First-principles data

r2SCAN+D4 predicts that BiSeO (I4/mmm, tetragonal) has a volume of 20.4 Å³ per atom.
r2SCAN predicts that Sr2ZnBi2 (Cmc21) has a density of 6.421 g/cm³, a mean distance to the nearest neighbour of 3.060 Å, a lattice constant a of 4.775 Å, a lattice constant b of 17.83 Å, a lattice constant c of 8.003 Å and a mean distance from the Zn site to its 4 nearest neighbours of 2.901 Å.
SG4 gives MgCd4Te5 (R3m) (+0.75% uniaxial strain along [1-100]) an energy relative to the unstrained cell of 0.184 meV/atom and a uniaxial stress, positive in tension of 0.280 GPa.
PBEsol gives Al₃Sc₂Ge (R3̄m, rhombohedral) a density of states within about 0.2 eV of the Fermi level of 0.365 states/eV per atom, a shear modulus (Hill average) of 71.66 GPa, a Young's modulus (Hill average) of 171.3 GPa, an elastic constant C11 of 186.2 GPa, an elastic constant C12 of 47.42 GPa and an elastic constant C13 of 48.13 GPa.
HSE06 predicts that GaIn₂PAs₂ (P3m1, trigonal) has a calculated smallest direct gap of 0.625 eV and a hole mass (harmonic mean over directions) of 0.112 m_e.
HSE06 gives CdSnTe₂ (P3m1, trigonal) (under biaxial strain of +3% in the (0001) plane) a calculated band gap of 0.34 eV.
rev-vdW-DF2 gives InCl (Cmcm) a lowest optical phonon at the zone centre (negative if imaginary) of 28.34 cm⁻¹.
HSE06 gives AuAg₂MnS₄ (I4̄2m, tetragonal) (under biaxial strain of -0.5% in the (001) plane) a lowest optical phonon at the zone centre (negative if imaginary) of -48.10 cm⁻¹.
PBEsol gives MgCd4SeS4 (I-4) a hole mass (harmonic mean over directions) of 0.365 m_e, a shear modulus (Hill average) of 17.12 GPa, a Young's modulus (Hill average) of 46.78 GPa, an elastic constant C11 of 76.77 GPa, an elastic constant C12 of 46.35 GPa and an elastic constant C13 of 51.97 GPa.
PBEsol gives Ni₅SiAs (P4/mmm, tetragonal) a volume of 11.5 Å³ per atom.
PET-OMat-S (machine-learned potential) predicts that MgHg₂CdSSe₃ (Pm, monoclinic) has a shear modulus (Hill average) of 15.09 GPa, a Young's modulus (Hill average) of 40.71 GPa, a highest zone-centre vibration of the computed cell of 303.0 cm⁻¹, an energy of mixing from Cd3MgSSe3 and Hg3MgSSe3 in the Pm structure of 5.207 meV/atom, a Poisson's ratio (Hill average) of 0.349 and a longitudinal speed of sound in a polycrystal of 3.328 km/s.
When AlCuNi2 (alloy, Pm-3m) is measured, the formation enthalpy is -155.6 kJ/mol (high-temperature direct reaction calorimetry). LDA predicts that AlCuNi₂ (P4/mmm, tetragonal) (remark: doubtful: it includes the strain energy of another functional's geometry) has a formation energy of -0.44 eV per atom.
r2SCAN gives Cd₂HgSTe₂ (C2, monoclinic) a volume of 28.5 Å³ per atom.
PBEsol predicts that PbLi₂GeTe₄ (I4̄2m, tetragonal) (remark: doubtful: the gap is so narrow that the bands may be inverted) has an electron effective mass of 0.34 electron masses.
MACE-MPA-0 (machine-learned potential) gives NiNbHfSi₃ (Amm2, orthorhombic) a volume of 15.4 Å³ per atom.
r2SCAN+D3(BJ) predicts that MgVI4 (R-3m) has a calculated band gap of 2.10 eV.
HSE06 predicts that ZrPt2Cu (I4/mmm) (remark: without LO-TO splitting) has a highest zone-center phonon of 211 cm⁻¹.
r2SCAN gives Ni₂SrB₂N (I4/mmm, tetragonal) a density of 5.938 g/cm³, a mean distance to the nearest neighbour of 1.853 Å, a lattice constant a of 3.621 Å and a mean distance from the Ni site to its 4 nearest neighbours of 2.139 Å.
PBEsol gives HfV3B8 (P6/mmm) an elastic constant C33 of 498.9 GPa, an elastic constant C44 of 252.6 GPa, a Poisson's ratio (Hill average) of 0.158, a longitudinal speed of sound in a polycrystal of 9.414 km/s, a transverse speed of sound in a polycrystal of 5.999 km/s and an elastic Debye temperature of 974.7 K.
GFN1-xTB (tight binding) gives PbGe₈Si₃ (P3m1, trigonal) (under +0.75% shear between [11̄00] and [112̄0]) a lowest optical phonon at the zone centre (negative if imaginary) of 19.89 cm⁻¹.
PBEsol gives KYSSe (R3m) an elastic Debye temperature of 299.9 K.
MACE-MPA-0 (machine-learned potential) predicts that AuIn₄SbAs₄ (Imm2, orthorhombic) has a transverse speed of sound in a polycrystal of 1.760 km/s and an elastic Debye temperature of 189.6 K.
In experiments on CrPt3 (Pm-3m), the volume is 14.52 Å³/atom (diffraction). PET-OMat-S (machine-learned potential) gives L12 CrPt3 (Pm-3m) a volume of 14.9 Å³ per atom.
When unstrained In2O3 (R-3c) is measured, the volume is 12.61 Å³/atom (diffraction). PBE0-1/3 predicts that In₂O₃ (Pbcn, orthorhombic) (under biaxial strain of -3% in the (010) plane) has a volume of 11.7 Å³ per atom.